HSEsol run on Ge2VSbTe5 (P3m1) finished: largest spin moment on one atom = 2.118 μB
PBEsol run on NiMnFe2B4 (Pm) finished: lattice constant a = 3.981 Å, lattice constant b = 2.956 Å, lattice constant c = 5.307 Å, density = 7.140 g/cm³, mean distance to the nearest neighbour = 1.947 Å, β of the conventional cell = 90.36 °
TASK run on Mg2SO (P4/mmm), under biaxial strain of +0.5% in the (001) plane finished: computed smallest direct gap = 5.728 eV
PBE run on Zr2N2O (Pnma) finished: computed band gap = 0.00 eV
PBE run on TiGe3O8 (C2/m) finished: mean distance from the Ge site to its 6 nearest neighbours = 1.923 Å
PBE run on TaYO4 (P-4m2) (remark: without LO-TO splitting) finished: top optical phonon = 644 cm-1; vs expt.: TaYO4 (C2/c): highest zone-centre phonon 825 cm⁻¹ (powder, Raman at room temperature)
PBE+U run on Co2Bi2BaO7 (C2) finished: largest spin moment on one atom = 2.950 μB
PBE run on Co5Pd3Si8 (Cm), ε_[100] = +1%, uniaxial finished: density of states within about 0.4 eV of the Fermi level = 0.338 states/eV per atom, energy relative to the unstrained cell = 0.660 meV/atom, uniaxial stress, positive in tension = 1.726 GPa